Calculated properties

Calculations on thallium indium disulfide (No. 122) with r2SCANh yield a magnetic moment of 0.0 μB per atom.
Experimentally, FeGe (P213) has a volume of 12.89 Å³/atom (diffraction). With DFT-PBE, we obtain for hexagonal iron germanide a volume of 14 Å³ per atom.
With DFT-PBE, we obtain for ZrRhBi (F-43m) a density of 10.02 g/cm³, an energy above competing phases of -162 meV/atom and a cohesive energy of 5.53 eV/atom.
With DFT (r2SCAN), we obtain for AgCaLiC4 (No. 8) a volume of 17 Å³ per atom.
With DFT (r2SCAN), we obtain for LuLaS3 (No. 63) a density of 5.76 g/cm³, an energy above competing phases of -17 meV/atom and a cohesive energy of 5.87 eV/atom.
Calculations on BaLaMn2O6 (R-3) with DFT (r2SCAN) yield a volume of 13 Å³ per atom.
Calculations on Hg3Se2F2 (No. 199) with r2SCAN+rVV10 yield a volume of 20 Å³ per atom.
Measurements on GeO2 (rutile, P42/mnm) find a band gap of 4.68 eV. Measurements on GeO2 (α) find a density of 6.239 g/cm³. With hybrid DFT (HSE06), we obtain for alpha-PbO2-type germanium dioxide a calculated least direct gap of 4.07 eV, a density of 6.38 g/cm³ and an energy above competing phases of 38 meV/atom.